Computed values

Q: What does GGA-PBE give for BaZn2 (Imma, orthorhombic)?
A: The volume is 26.6 Å³/atom.

Task: estimate the HSE result for CuGaGe2P4 (P-42c).
Answer: calculated least direct gap 1.13 eV

Q: What does HSE give for Sn3SeS2 (P2_1/c, monoclinic)?
A: The calculated least direct gap is 1.37 eV and the calculated band gap with spin-orbit coupling is 1.31 eV.

Task: estimate the r²SCAN result for MgPd2Sn (P6_3/mmc, hexagonal).
Answer: volume 18.2 Å³/atom

Q: What does r²SCAN give for KPdH2 (P4/mmm, tetragonal)?
A: The phonon-limited resistivity at 300 K along the best direction is 2.84 μΩ cm, the ratio of the highest to the lowest resistivity by direction is 43.61, the phonon-limited resistivity at 77 K by Ziman's formula in r2SCAN is 0.33 μΩ cm, the rise of the phonon-limited resistivity with temperature at 300 K in r2SCAN is 0.67 % per K, the Drude lifetime of the electrons at 300 K in r2SCAN is 44.3 fs and the plasma energy in r2SCAN is 5.12 eV.

Task: estimate the HSE result for NaMo2SbO8 (C2, monoclinic).
Answer: calculated band gap 3.42 eV

Q: What does phonons alone in r2SCAN, at 300 K give for ZrAsTe (P4/nmm, tetragonal)?
A: The mean free path of electrons at 300 K in r2SCAN is 11.3 nm.

In the lab, InI (Cmcm) shows a cohesive energy of 2.35 eV per atom. In the lab, InI (orthorhombic, Cmcm) shows a density of 5.39 g/cm³ (calculated from unit cell).
Task: estimate the r2SCAN+rVV10 result for indium monoiodide (Immm, orthorhombic).
Answer: density 4.97 g/cm³, energy above competing phases 101 meV/atom and cohesive energy 2.47 eV/atom

Task: estimate the r²SCAN result for AgBiTi2O6 (I4mm, tetragonal).
Answer: net magnetic moment 0.00 μB/atom

Task: estimate the r²SCAN result for beryllium silicon nitride (P-4m2, tetragonal).
Answer: density-of-states mass of the electrons 0.60 mₑ, electron mass in the lightest direction 0.30 mₑ, electron mass in the heaviest direction 0.42 mₑ, electrons' distance to the next band at their edge 0.00 eV, density-of-states mass of the holes 3.34 mₑ and hole mass in the lightest direction 1.05 mₑ

When LiCoO2 (rhombohedral layered, R-3m) is measured, the highest zone-centre phonon is 595 cm⁻¹ (Raman spectroscopy).
Task: estimate the r2SCAN+rVV10 result for LiCoO2 (Fd-3m).
Answer: highest vibration at Γ, without the longitudinal shift 625 cm⁻¹, frequency of the strongest infrared line 553 cm⁻¹, share of the strongest infrared line in the strength of all 56 %, strength of the strongest infrared line 1301 km/mol per formula unit and strength per volume of all the infrared lines 73.91 km/mol per Å³

Q: What does r2SCAN+rVV10 give for Ba2TaS4 (I4/mmm, tetragonal)?
A: The spin polarisation of the current, negative for the minority spin is 0.0 %.

Q: What does r²SCAN give for Li3Tl5Sb (P6_3/mcm, hexagonal)?
A: The volume is 25.4 Å³/atom.

Task: estimate the derived from a calculation of effective masses (r2SCAN on HSE06+D3's structure, without spin-orbit coupling) result for InGaS3 (Cmc2_1, orthorhombic).
Answer: hole mass in the lightest direction within the layers in r2SCAN 1.01 mₑ and ratio of the heaviest to the lightest hole mass within the layers in r2SCAN 2.5

Q: What does r²SCAN give for SnSbTe2 (R-3m, rhombohedral)?
A: The density is 6.56 g/cm³, the energy above competing phases is 136 meV/atom, the cohesive energy is 2.64 eV/atom and the states at Fermi level is 0.60 per eV per atom.

Q: What does r2SCAN, for the best-conducting or the mean polarisation give for SrPb2Sn (P4/mmm, tetragonal)?
A: The energy of the lowest plasmon for the best-conducting or the mean polarisation is 12.45 eV.

Task: estimate the r2SCAN+rVV10 result for BaPbSn (P-3m1, trigonal).
Answer: density 7.08 g/cm³ and energy above competing phases 7 meV/atom

Task: estimate the PBEsol, for the best-conducting or the mean polarisation result for Mg2AuAl3 (P6_3/mmc, hexagonal) (wavelength: 300, thickness: 10).
Answer: energy of the lowest plasmon for the best-conducting or the mean polarisation 14.40 eV

Task: estimate the PBEsol, from the Fermi surface result for CaIr3B4 (P6_3/m, hexagonal).
Answer: mean plasma frequency 2.40 eV

Q: What does r²SCAN give for LiBi2O5 (C2/c, monoclinic)?
A: The least plasma energy over polarisations is 1.72 eV, the share of sunlight that a flat surface absorbs is 77 %, the plasmonic quality −ε1/ε2 at 633 nm is 0.00, the reflectance at 633 nm is 9 %, the transmittance of daylight through a film 10 nm thick is 88 % and the contrast of the reflectance between polarisations at 633 nm is 4 points.

Q: What does r²SCAN give for SrTiN2 (P4/nmm)?
A: The volume is 14.5 Å³/atom.

Q: What does r2SCAN+rVV10 give for Sr3Tl2I2 (I4/mmm)?
A: The density is 6.21 g/cm³, the cohesive energy is 2.99 eV/atom and the states at Fermi level is 0.329 per eV per atom.

Q: What does r²SCAN give for Cu3NiS8 (R-3, rhombohedral)?
A: The calculated band gap is 0.00 eV.

Task: estimate the HSE06, on the structure from r2SCAN+rVV10, of the electrons alone, at long wavelengths result for disodium peroxide (Immm, orthorhombic).
Answer: refractive index in HSE06 1.481 and birefringence in HSE06 0.151